Experimentally, ZrSiO4 (I41/a) has a volume of 10.09 Å³/atom (diffraction). At the r2SCAN level, scheelite-type ZrSiO4 shows a volume per atom of 9.9 Å³/atom.
At the r2SCAN level, Pb2Si3Ge5 (C2, monoclinic) shows a volume per atom of 24.8 Å³/atom.
According to PBE, MoNbO4 (P-42_1m, tetragonal) has a volume per atom of 11.6 Å³/atom.
According to SevenNet-0+D3(BJ) (machine-learned potential), SbI3Cl7F (P1, triclinic) has a volume per atom of 31.7 Å³/atom.
At the PBEsol level, SrCaCd4Sb4 (C2/m, monoclinic) shows a volume per atom of 28.8 Å³/atom.
At the MACE-MPA-0 (machine-learned potential) level, Ca4Se3O (Pm-3m, cubic) shows a volume per atom of 23.9 Å³/atom.
According to SevenNet-0 (machine-learned potential), ZrTiO4 (Pmn2_1, orthorhombic) has a volume per atom of 19.6 Å³/atom.
At the PBEsol level, NaCl-type CaSe shows a volume per atom of 25.2 Å³/atom.
At the MACE-MPA-0+D3(BJ) (machine-learned potential) level, Sc4Se3Te3 (P2/m) shows a volume per atom of 25.9 Å³/atom.
According to MACE-MPA-0 (machine-learned potential), Sr2TiHfO6 (I4/m, tetragonal) has a volume per atom of 13.1 Å³/atom.
Experiment gives CdTe (F-43m) a volume of 34.01 Å³/atom (diffraction). According to LDA, zinc-blende CdTe (F-43m) has a volume per atom of 33.2 Å³/atom.
According to PET-OMat-S (machine-learned potential), AuFeTe2 (P-3m1, trigonal) has a volume per atom of 21.2 Å³/atom.
At the PET-OMAD-S+D3(BJ) (machine-learned potential) level, Mg5ZnAl4N8 (P1) shows a volume per atom of 10.5 Å³/atom.
At the PBE+D3(BJ) level, SeS3 (P3_121, trigonal) (remark: doubtful) shows a volume per atom of 23.6 Å³/atom.
Experiment gives AlF3 (R-3c) a volume of 10.92 Å³/atom (diffraction). At the PBEsol level, cubic AlF3 shows a volume per atom of 11.9 Å³/atom.
At the PBE level, ZrTiSi2Ge2 (P2, monoclinic) shows a volume per atom of 16.5 Å³/atom.